Simulation summary

Q: What does PET-OMAD-S (machine-learned potential) give for Hf4TaC5 (space group R-3m)?
A: The bulk modulus is 245 GPa.

Task: estimate the MACE-MPA-0 (machine-learned potential) result for Zn$_{2}$InAl$_{3}$O$_{8}$ (space group #166).
Answer: bulk modulus 171 GPa

Task: estimate the SevenNet-l3i5 (machine-learned potential) result for Heusler YCu$_{2}$In.
Answer: bulk modulus 85 GPa

Task: estimate the PET-OMat-S (machine-learned potential) result for TaZr2MoB8 (space group Pmmm).
Answer: bulk modulus 257 GPa

Experimentally, BAs (F-43m) has a bulk modulus of 148 GPa (zinc blende).
Q: What does PET-OMAD-S (machine-learned potential) give for cubic boron arsenide?
A: The bulk modulus is 134 GPa.

Task: estimate the GGA-PBE result for WTiO$_{4}$ (space group #65).
Answer: bulk modulus 238 GPa

Q: What does MACE-MPA-0 (machine-learned potential) give for InGaAlP$_{3}$ (space group #156) (lattice fixed to that of InGaAlAs$_{3}$)?
A: The bulk modulus is 47 GPa.

Task: estimate the GGA-PBE result for HfTiN$_{2}$ (space group #123).
Answer: bulk modulus 270 GPa

Task: estimate the PET-OMAD-S (machine-learned potential) result for NbWC (space group P3m1).
Answer: bulk modulus 250 GPa

Task: estimate the EAM (force field) result for Co$_{2}$PtNi (space group #65).
Answer: bulk modulus 195 GPa

Q: What does PET-OMat-S (machine-learned potential) give for NbTaC$_{2}$ (space group #123)?
A: The bulk modulus is 300 GPa.

Task: estimate the PET-OMat-S (machine-learned potential) result for Co$_{2}$PI (space group #187).
Answer: bulk modulus 99 GPa

Q: What does GGA-PBE give for zirconium monosilicide (ZrSi) (space group #225)?
A: The bulk modulus is 114 GPa.

Task: estimate the PET-OMAD-S (machine-learned potential) result for Pt$_{6}$GaBi (space group #123).
Answer: bulk modulus 197 GPa

Task: estimate the GGA-PBEsol result for ThZr$_{2}$O$_{6}$ (space group #12).
Answer: bulk modulus 141 GPa

Measurements on ScAl3 (Pm-3m) find a bulk modulus of 91.5 GPa (L12 ordered cubic, 298 K).
Q: What does SevenNet-l3i5 (machine-learned potential) give for L12 scandium trialuminide?
A: The bulk modulus is 84 GPa.

Task: estimate the GGA-PBEsol result for Hg2SnS3 (space group P-3m1).
Answer: bulk modulus 75 GPa

Task: estimate the rev-vdW-DF2 result for B$_{2}$NP (space group #187).
Answer: bulk modulus 91 GPa

Measurements on HfGeO4 (I41/a) find a bulk modulus of 242 GPa.
Q: What does GGA-PBEsol give for hafnium germanate (HfGeO$_{4}$) (space group #65)?
A: The bulk modulus is 233 GPa.

Q: What does PBEsol+D3 give for SrMgSe$_{2}$ (space group #166)?
A: The bulk modulus is 56 GPa.

In experiments on AgGaSe2 (I-42d), the bulk modulus is 59.8 GPa (chalcopyrite).
Q: What does PBE+D3 give for chalcopyrite AGSe?
A: The bulk modulus is 57 GPa.

Task: estimate the PET-MAD-S 1.6+D3(BJ) (machine-learned potential) result for Al2NP (space group P3m1).
Answer: bulk modulus 128 GPa

Task: estimate the GFN1-xTB (tight binding) result for Sn7Si (space group P-43m).
Answer: bulk modulus 61 GPa

Task: estimate the SevenNet-l3i5 (machine-learned potential) result for TiMo$_{2}$NiGe$_{8}$ (space group #6).
Answer: bulk modulus 115 GPa

Experimentally, Sn (I4/mmm) has a bulk modulus of 56.65 GPa (body-centered tetragonal, high-pressure phase, extrapolated to zero pressure, diamond anvil XRD).
Q: What does r²SCAN give for bct tin (space group #139)?
A: The bulk modulus is 51 GPa.

Q: What does SevenNet-l3i5 (machine-learned potential) give for MgZnIn$_{4}$O$_{8}$ (space group #216)?
A: The bulk modulus is 137 GPa.

In experiments on CdSe (P63mc), the bulk modulus is 53.2 GPa (ultrasonics).
Task: estimate the GGA-PBE result for zinc-blende cadmium selenide.
Answer: bulk modulus 45 GPa

Task: estimate the PET-OMat-S (machine-learned potential) result for Nb5S4 (space group I4/m).
Answer: bulk modulus 138 GPa

Experimentally, Al (Fm-3m) has a bulk modulus of 70 GPa.
Task: estimate the EAM (force field) result for face-centered cubic aluminum.
Answer: bulk modulus 75 GPa

Experimentally, CsCaCl3 (Pm-3m) has a bulk modulus of 25.3 GPa (cubic perovskite, 290 K, high-pressure neutron powder diffraction).
Task: estimate the GGA-PBE result for cubic perovskite cesium calcium chloride.
Answer: bulk modulus 24 GPa

Task: estimate the GGA-PBEsol result for InBAs$_{2}$ (space group #115).
Answer: bulk modulus 83 GPa

In the lab, Co2TiO4 (alloy, Fd-3m) shows a bulk modulus of 162 GPa (ultrasonic pulse echo).
Q: What does GGA-PBEsol give for spinel cobalt orthotitanate (space group #227)?
A: The bulk modulus is 201 GPa.